Computed values

Within PET-OMAD-S (machine-learned potential), NbSb2 [C2/m] is found to have a volume of 22.2 Å³/atom. Experimentally, it has a volume of 22.25 Å³/atom (130 K, diffraction). Within MACE-MPA-0 (machine-learned potential), AlB2InSb4 [#115] (superlattice with 1/1 periodicity) (remark: doubtful: it relaxed to a cell whose proportions differ from the given one's by over 8%) is found to have a volume of 24.7 Å³/atom. Within DFT-PBEsol, Al2AsP [#115] (superlattice with 2/2 periodicity) is found to have a volume of 21.7 Å³/atom. AlInGa2Sb4 [P3m1] (1 + 1 superlattice) was studied in DFT-PBE, where its volume equals 31.7 Å³/atom. SnGeSeS [Cm] (2 + 2 superlattice) was studied in PET-OMAD-S (machine-learned potential), where its volume equals 23.4 Å³/atom. Within DFT-r2SCAN, BiPt2Sn [#187] is found to have a volume of 21.6 Å³/atom. Co4FeMnNi2 [#156] (superlattice with 2/2 periodicity) was studied in DFT-PBEsol, where its volume equals 10.4 Å³/atom. cristobalite-like GeSe2 [I-42d] was studied in PET-OMat-S (machine-learned potential), where its volume equals 30.0 Å³/atom. orthorhombic CaCl2 [Pnnm] was studied in DFT-PBEsol, where its volume equals 27.3 Å³/atom. In the lab, it shows a volume of 28.09 Å³/atom (diffraction). Within DFT-r2SCAN, Nb6InPt [P-4m2] (2 + 2 superlattice) is found to have a volume of 17.9 Å³/atom. MgO6Si2Zn [#8] (superlattice with 1/1 periodicity) was studied in SevenNet-l3i5 (machine-learned potential), where its volume equals 9.8 Å³/atom. Within PET-OMat-S (machine-learned potential), CdSeTeZn [#115] (superlattice with 4/4 periodicity) is found to have a volume of 29.7 Å³/atom. Al2PSb [#160] was studied in DFT-PBE, where its volume equals 25.3 Å³/atom. metallic silver [#225] was studied in SCAN, where its volume equals 17.0 Å³/atom. In experiments on Ag (Fm-3m), the volume is 17.06 Å³/atom (diffraction). Be4Br6ClI [#6] (superlattice with 2/2 periodicity) was studied in PET-OMat-S+D3(BJ) (machine-learned potential), where its volume equals 27.0 Å³/atom. Within DFT-PBE, AgBiLi2 [#225] (remark: doubtful: the cell's symmetry or starting geometry may have kept it from a lower structure) is found to have a volume of 19.1 Å³/atom. Measurements on AgBiLi2 (F-43m) find a volume of 19.10 Å³/atom (diffraction). Within r2SCAN+D3(BJ), ZrSnSe4 [C2/m] is found to have a volume of 26.1 Å³/atom. Within DFT-r2SCAN, CdHgMgTe3 [#44] is found to have a volume of 34.8 Å³/atom. Within EAM (force field), CoPdPtNi2 [Pm] (1 + 1 superlattice) is found to have a volume of 12.5 Å³/atom. Within Stillinger-Weber (force field), Zn4SeSTe2 [P3m1] (1 + 1 superlattice) is found to have a volume of 24.9 Å³/atom. LiNaNbO6Ta [#146] (superlattice with 2/2 periodicity) was studied in SevenNet-0 (machine-learned potential), where its volume equals 11.8 Å³/atom. Within DFT (LDA), HfN4Ti2Zr [#10] (superlattice with 2/2 periodicity) is found to have a volume of 10.3 Å³/atom. C4TiY [#47] was studied in SevenNet-0 (machine-learned potential), where its volume equals 9.4 Å³/atom. MoN2W [#187] (superlattice with 4/4 periodicity) was studied in PET-OMat-S (machine-learned potential), where its volume equals 10.1 Å³/atom.